Computed values

formula & space group & case & observed & functional & volume per atom [A^3/atom] \\
\hline
Hf2ZrCo3Ni3Ga3 & Imm2 & - & - & PBEsol & 13.4 \\
Na3F2Cl & P-3m1 & - & - & PBEsol & 15.3 \\
CsLiAgCl2I & P2_1 & - & - & PBEsol & 31.4 \\
TaNbWSi6 & P2 & - & - & r2SCAN & 14.1 \\
Na2HOBr & P2_1/m & - & - & SevenNet-0 (machine-learned potential) & 17.4 \\
MgAu2Al & P6_3/mmc & - & - & r2SCAN+SOC & 17.7 \\
ordered In2Se0.5S2.5 & Cm & - & - & PET-MAD-S 1.6+D3(BJ) (machine-learned potential) & 23.2 \\
Cd2Hg3S3Se2 & Imm2 & -1.2% biaxial strain in the (001) plane & - & PBEsol & 26.3 \\
W8NbMo & P-1 & -1.5% biaxial strain in the (001) plane & - & PET-OMAD-S (machine-learned potential) & 15.6 \\
Zn3Ge5 & R-3m & - & - & PBEsol & 17.7 \\
3R-WS2 & - & +2.4% uniaxial strain along [1-100] & unstrained WS2 (R3m): volume 17.74 Å³/atom (diffraction) & rev-vdW-DF2 & 18.2 \\
BAlAs2 & Pmm2 & -3% biaxial strain in the (001) plane & - & PET-OMat-S+D3(BJ) (machine-learned potential) & 17.2 \\
C15 ZrCo2 & Fd-3m & -1.6% uniaxial strain along [001] & unstrained ZrCo2 (Fd-3m): volume 13.89 Å³/atom (diffraction) & LDA & 12.7 \\
TaNi2P2 & P-3m1 & - & - & WC & 13.3 \\
HfNbZn6 & P4/mmm & - & - & GAM & 16.2 \\
MgSc2Zr & P4mm & - & - & r2SCAN-L & 23.4 \\